Computed values

At the HSEsol level, Zn2Sc3AlO8 (No. 166) shows a computed band gap of 4.9 eV.
At the AM05 level, YRh2GaPb (No. 129) shows a computed band gap of 0.0 eV.
According to GLLB-SC, NaGaTe2 (No. 115) has a computed band gap of 1.2 eV.
At the GW (G0W0@r2SCAN) level, SiC (P3m1) (+2% biaxial strain in the (11-20) plane) shows a computed band gap of 2.6 eV. As measured, unstrained SiC (2H, P63mc) has a band gap of 3.33 eV.
At the HSE06 level, Al6Sn5 (R-3c) shows a computed band gap of 0.5 eV.
According to LDA+SOC, CrSi2-type tantalum digermanide has a computed band gap of 0.0 eV. In the lab, TaGe2 (P6222) shows a band gap of 0 eV (C40, a metal, no gap).
According to HSEsol, Mg3La4Ag (No. 123) has a computed band gap of 0.0 eV.
At the r2SCAN level, Rh3Ru5 (No. 119) shows a computed band gap of 0.0 eV.
According to HISS, Gd4BiSbN4 (No. 123) (fixed Gd4BiSbO4 cell) has a computed band gap of 0.0 eV.
At the PBEsol level, Ta3Co (No. 63) shows a computed band gap of 0.0 eV.
At the rVV10 level, BaAg2GeS3Se (No. 4) (-3% (100) biaxial strain) shows a computed band gap of 0.5 eV.
At the HSE06 level, Li2MgSnSe4 (No. 82) shows a computed band gap of 2.9 eV. Measurements on Li2MgSnSe4 (orthorhombic diamond-like, Pmn21) find a band gap of 2.62 eV (powder, 300 K, UV-vis-NIR diffuse reflectance).
At the HSE06 level, tetragonal dizinc titanate (-0.75% (001) biaxial strain) shows a computed band gap of 4.2 eV. Experimentally, unstrained Zn2TiO4 (cubic inverse spinel, Fd-3m) has an optical gap of 3.44 eV (direct Tauc plot, phase assigned within multiphase powder, diffuse reflectance Tauc plot).
According to PBEsol, Hf3IrAu2Al3 (No. 189) has a computed band gap of 0.0 eV.
According to MS2, ScPd2Co (P4/mmm) has a computed band gap of 0.0 eV.
According to HSE06, TiSi2 (P6422) has a computed band gap of 0.0 eV. As measured, TiSi2 (Fddd) has a band gap of 0 eV (a metal, no gap).
According to HSE06, CsKTeF6 (No. 149) (+3.6% shear deformation between [0001] and [11-20]) has a computed band gap of 5.4 eV.
At the HSE06 level, TiCo2NiSi5 (No. 156) ([11-20] axis strained uniaxially by +1.6%) shows a computed band gap of 0.0 eV.
According to r2SCAN, SrLa2Te2F4 (No. 139) ([001] axis strained uniaxially by +1%) has a computed band gap of 1.2 eV.
At the r2SCAN level, BeZn2Se2Te (No. 156) shows a computed band gap of 1.2 eV.
At the PBEsol level, PtPd3Ge4 (Pm) (+3.38% shear strain between [100] and [010]) shows a computed band gap of 0.0 eV.
According to PBEsol, La3Al2In4 (C2/m) has a computed band gap of 0.0 eV.
According to r2SCAN, Cs4AuH3 (Pmm2) has a computed band gap of 1.9 eV.
According to rev-vdW-DF2, WMo2Se4Te2 (P3m1) (+3.6% uniaxial strain along [11-20], other dimensions held) has a computed band gap of 0.4 eV.
At the HSE06 level, MgIn2O4 (Cmce) shows a computed band gap of 2.3 eV.
According to AM05, Hf2WC2N (No. 44) has a computed band gap of 0.0 eV.
According to optB88-vdW, CdCoSe2 (No. 115) (remark: not the ground state) has a computed band gap of 0.0 eV.
According to HSE06, Sr2CaMgCu4Sb4 (C2/m) (+1% biaxial strain in the (001) plane, other dimensions held) has a computed band gap of 0.0 eV.
According to HSE06, SnPtS3Te (No. 156) ([11-20] axis strained uniaxially by +1.6%) has a computed band gap of 0.0 eV.
At the HSE06 level, Sr2Ca2Sb2S (I4/mmm) shows a computed band gap of 1.4 eV.
According to HSE06, MgTaCu4 (No. 216) has a computed band gap of 0.0 eV.
According to HSE03, ordered In0.5Ga0.5P0.25As0.75 (No. 35) (ordering with P1 symmetry, 67% of pairs unlike) has a computed band gap of 0.7 eV.